Within RPA@r2SCAN, IrPdCuAl [F-43m, #216] is found to have a heat of formation of -0.5 eV per atom.

TiSi2C3 [I-4m2, #119] was studied in GGA-PBEsol, where its mean atomic volume equals 11 Å3/atom.

Within PET-MAD-S 1.6 (machine-learned potential), Mg2SiSn [I4/mmm] is found to have an elastic tensor component C11 of 56.65 GPa, an elastic tensor component C12 of 64.72 GPa, an elastic tensor component C13 of 24.53 GPa, an elastic tensor component C33 of 111.3 GPa and an elastic tensor component C44 of 11.02 GPa.

Within OFR2, ordered Sr0.25Ca0.75O [Pm-3m, #221] is found to have a mean atomic volume of 15 Å3/atom.

Within HSE12, AgCuAl4 [R-3m, #166] is found to have a DOS near E_F (about ±0.2 eV) of 0.234 states/eV per atom.

Within B1WC, ordered Cd0.5Zn0.5O [I-42d, #122] is found to have a theoretical band-gap energy of 1.2 eV.

Within SevenNet-l3i5 (machine-learned potential), CaZn3SeTe3 [R3m, #160] is found to have a mean atomic volume of 31 Å3/atom.

In the lab, CdO (rocksalt, Fm-3m) shows a highest zone-centre phonon of 262 cm⁻¹ (infrared measurements). Within r2SCAN meta-GGA, cadmium(II) oxide (CdO) [I4/m, #87] (remark: without LO-TO splitting) is found to have a highest Γ-point phonon frequency of 555 cm-1.